We ran r2SCAN+rVV10 on HfO₂ (Pca2₁) doped with Si at 6.25% of the cation sublattice ((111) film, ε_xx = ε_yy = 0%, single SQS cell (Hf₃₀Si₂O₆₄)) (remark: not checked against measurements) and found that its a-axis lattice parameter is 5.282 Å, its lattice constant b is 4.980 Å and its cell length c is 5.008 Å. When rutile TiO₂ ((001) film, in-plane lattice parameters shifted 25% of the way to those of WO₂, space group I4̄, axes a ≤ b as in the ideal rutile cell) is calculated with LDA (remark: not checked against measurements; its symmetry isn't settled), the cell length a is 4.629 Å, the lattice parameter b is 4.629 Å, the unit-cell dimension c is 2.890 Å and the unit-cell volume per formula unit (V/Z) is 30.96 Å3. When rutile TiO₂ ((001) epi film, biaxial strain +2%, SG I4̄, ideal rutile axes a ≤ b) is calculated with r2SCAN+rVV10 (remark: not checked against measurements; its symmetry isn't settled), the cell length a is 4.676 Å, the lattice parameter b is 4.676 Å, the unit-cell dimension c is 2.921 Å and the unit-cell volume per formula unit (V/Z) is 31.92 Å3. When wurtzite Al0.75Sc0.25N with Lu on 8.33% of the cation sites (stress-free, one quasi-random Al32Sc12Lu4N48 cell) is calculated with LDA (remark: not checked against measurements), the a-axis lattice parameter is 3.257 Å and the cell length c is 4.950 Å. When polar orthorhombic (Pca2_1) ZrO₂, La on 6.25% of cation sites, Si on 3.12% of cation sites, compensating O vacancies on 1.56% of O sites (zero stress, one Zr₂₉La₂SiO₆₃ special quasirandom structure (SQS)) is calculated with r²SCAN (remark: not checked against measurements), the a-axis lattice parameter is 5.302 Å, the lattice constant b is 5.117 Å and the cell length c is 5.143 Å. We ran GGA-PBEsol on Mg-doped polar orthorhombic Hf₀.₅Zr₀.₅O₂ (Pca2₁) with Mg on 6.25% of cation sites and charge-compensating vacancies on 3.12% of O sites (zero stress, one Hf₁₅Zr₁₅Mg₂O₆₂ special quasirandom structure (SQS)) (remark: not checked against measurements) and found that its a-axis lattice parameter is 5.214 Å, its lattice constant b is 5.040 Å and its cell length c is 5.072 Å. We ran r2SCAN+rVV10 on zincblende Al₀.₇₅Sc₀.₂₅N with 2.08% of the cations replaced by Zn and 2.08% of the anions by O (zero stress, one Al₃₅Sc₁₂ZnN₄₇O special quasirandom structure (SQS)) (remark: not checked against measurements) and found that its a-axis lattice parameter is 4.492 Å. We ran GGA-PBEsol on Er-doped polar orthorhombic Hf₀.₅Zr₀.₅O₂ (Pca2₁) with Er on 6.25% of cation sites and charge-compensating vacancies on 1.56% of O sites ((111) film, ε_xx = ε_yy = +2%, single SQS cell (Hf₁₅Zr₁₅Er₂O₆₃)) (remark: not checked against measurements) and found that its a-axis lattice parameter is 5.291 Å, its lattice constant b is 5.092 Å and its cell length c is 5.117 Å. We ran r2SCAN+rVV10 on Ta-substituted CaTiO₃ perovskite (2 Ta replacing Ti, 1 Ca vacancy, 8-f.u. cell) (stress-free P1 cell, most stable ordering found, pseudocubic frame with a ≤ b ≤ c) (remark: not checked against measurements) and found that its cell length a is 3.820 Å, its lattice parameter b is 3.820 Å, its unit-cell dimension c is 3.847 Å, its unit-cell volume per formula unit (V/Z) is 56.12 Å3, its avg. ∠M–X–M (X = anion linking MX₆ octahedra) is 154.1 ° and its max(abs(α − 90°), abs(β − 90°), abs(γ − 90°)) is 1.1 °. When zinc blende Al0.75Sc0.25N with Lu on 2.08% of the cation sites (stress-free, one quasi-random Al35Sc12LuN48 cell) is calculated with LDA (remark: not checked against measurements), the a-axis lattice parameter is 4.472 Å. In the lab, PtIn2 (Fm-3m) shows a = 6.37 Å (polycrystal, Guinier powder XRD). We ran r²SCAN on fluorite-type PtIn₂ and found that its a-axis length is 6.405 Å. When wz-GaN with Sc on 33.3% of all cation sites, added plane by plane to adjacent (0001) layers (variable-cell relaxation to zero stress, Ga₃₂Sc₁₆N₄₈ supercell) is calculated with GGA-PBEsol, the a-axis lattice parameter is 3.279 Å and the cell length c is 5.279 Å.